{"formula": "InAl3Te4", "sg": "P63mc", "xc": "B1WC", "computed minimum direct band gap [eV]": 2.007, "median optical transition energy E_med [eV]": 4.787}
{"formula": "C4H5IN2O", "sg": "P-1", "case": "under 4 GPa pressure", "xc": "PBE0-1/3", "computed minimum direct band gap [eV]": 5.947}
{"formula": "InGaAlSb3", "sg": "Cm", "case": "under uniaxial strain of +1.5% in the [001] direction", "xc": "TPSSh", "computed minimum direct band gap [eV]": 0.859}
{"formula": "Sr2SiS4", "sg": "P21/m", "xc": "GGA-PBEsol", "computed minimum direct band gap [eV]": 2.866, "observed": "band gap = 4.35 eV (monoclinic P21/m, powder, diffuse reflectance)"}
{"formula": "IrSnTe", "sg": "P21/c", "xc": "vdW-DF-C09", "computed minimum direct band gap [eV]": 0.806}
{"formula": "C14H16Ag2N6O8", "sg": "P-1", "case": "under 4 GPa pressure", "xc": "rVV10", "computed minimum direct band gap [eV]": 2.481}
{"formula": "BeZn4S3Se2", "sg": "R3m", "xc": "HSE06", "computed minimum direct band gap [eV]": 2.737, "hole effective mass (harmonic mean over directions) [mₑ]": 0.413}
{"formula": "K2AgAuTe2", "sg": "C2/m", "xc": "HSE06", "computed minimum direct band gap [eV]": 2.953, "hole effective mass (harmonic mean over directions) [mₑ]": 0.710}
{"formula": "NaFeAlH6", "sg": "P312", "case": "(0001) plane strained biaxially by -0.75%", "xc": "HSE06", "computed minimum direct band gap [eV]": 3.556, "strain energy [meV atom⁻¹]": 0.605, "mean in-plane stress σ∥ (positive = tensile) [GPa]": -1.314}
{"formula": "Ca2Ag2Bi2Se3S3", "sg": "Pm", "case": "cell parameters taken from Sr2Ag2Bi2Se3S3", "xc": "GGA-PBEsol", "computed minimum direct band gap [eV]": 0.938}
{"formula": "carbon dioxide (CO2)", "sg": "Pa-3", "xc": "HSE06", "computed minimum direct band gap [eV]": 8.732}
{"formula": "La2Te2S", "sg": "R-3m", "case": "(0001) plane strained biaxially by -1.5%", "xc": "rev-vdW-DF2", "computed minimum direct band gap [eV]": 0.895}
{"formula": "In5AlAs2P4", "sg": "P1", "case": "-0.5% biaxial strain in the (010) plane", "xc": "HSE06", "computed minimum direct band gap [eV]": 1.547, "hole effective mass (harmonic mean over directions) [mₑ]": 0.236, "strain energy [meV atom⁻¹]": 0.484, "mean in-plane stress σ∥ (positive = tensile) [GPa]": -0.601}
{"formula": "Al2PAs", "sg": "R3m", "case": "(10-10) plane strained biaxially by -2.4%", "xc": "evGW0@r²SCAN", "computed minimum direct band gap [eV]": 2.948}
{"formula": "InGa3Al3As7", "sg": "R3m", "xc": "HSE06", "computed minimum direct band gap [eV]": 1.234}
{"formula": "Ag4SnSiS6", "sg": "Cm", "case": "+1.5% shear strain between [100] and [010]", "xc": "r²SCAN", "computed minimum direct band gap [eV]": 0.468}
{"formula": "Bi2YInO6", "sg": "Pc", "case": "(001) plane strained biaxially by -1.2%", "xc": "HSE06", "computed minimum direct band gap [eV]": 4.341}
{"formula": "WSI4", "sg": "P-1", "xc": "r²SCAN+rVV10", "computed minimum direct band gap [eV]": 0.799}
{"formula": "perovskite potassium zinc fluoride", "case": "under biaxial strain of +2.4% in the (110) plane, other dimensions fixed", "xc": "GW (G0W0 from PBE)", "computed minimum direct band gap [eV]": 8.596}
{"formula": "sodium aluminum fluoride (Na3AlF6)", "sg": "I4/mmm", "xc": "r²SCAN", "computed minimum direct band gap [eV]": 6.109}
{"formula": "ScAl3BN5", "sg": "R3m", "xc": "HSE06", "computed minimum direct band gap [eV]": 4.341}
{"formula": "PbZn2O3", "sg": "Immm", "xc": "HSEsol", "computed minimum direct band gap [eV]": 2.808, "hole effective mass (harmonic mean over directions) [mₑ]": 0.676, "Voigt–Reuss–Hill shear modulus [GPa]": 54.16, "VRH Young's modulus [GPa]": 144.8, "Poisson's ratio νH in the Hill approximation": 0.337, "polycrystalline longitudinal sound velocity [km/s]": 5.024}
{"formula": "InSe", "sg": "P41212", "xc": "PBEsol+D3(BJ)", "computed minimum direct band gap [eV]": 1.454, "observed": "InSe (rhombohedral, R3m): smallest direct gap = 1.35 eV"}
{"formula": "AsSCl", "sg": "P-1", "xc": "LDA", "computed minimum direct band gap [eV]": 2.169}
{"formula": "Ca3Sn2GeF18", "sg": "R32", "case": "cell parameters taken from Sr3Sn2GeF18", "xc": "vdW-DF2", "computed minimum direct band gap [eV]": 5.053}
{"formula": "Na2PdBr6", "sg": "R-3", "xc": "HSE06+D3(BJ)", "computed minimum direct band gap [eV]": 2.073}
{"formula": "CsPbBr3", "sg": "Cmcm", "xc": "rSCAN", "computed minimum direct band gap [eV]": 3.280}
{"formula": "Pb6Se5Te", "sg": "C2/m", "case": "under 2 GPa pressure", "xc": "HSE06", "computed minimum direct band gap [eV]": 0.701}
{"formula": "C24H20O4", "sg": "P21/c", "case": "under 2 GPa pressure", "xc": "HSE06+D3(BJ)", "computed minimum direct band gap [eV]": 0.760}
{"formula": "YAP (yttrium orthoaluminate)", "case": "under biaxial strain of +1% in the (001) plane, other dimensions fixed", "xc": "HSE06", "computed minimum direct band gap [eV]": 7.490, "strain energy [meV atom⁻¹]": 2.681, "mean in-plane stress σ∥ (positive = tensile) [GPa]": 4.562}
{"formula": "Ruddlesden-Popper Ba2ZrO4", "sg": "I4/mmm", "case": "under uniaxial strain of +1% in the [001] direction", "xc": "GGA-PBEsol", "computed minimum direct band gap [eV]": 3.184}
{"formula": "TlZnSbBr6", "sg": "P312", "case": "cell parameters taken from TlCdSbBr6", "xc": "HSE06", "computed minimum direct band gap [eV]": 3.458, "hole effective mass (harmonic mean over directions) [mₑ]": 3.210}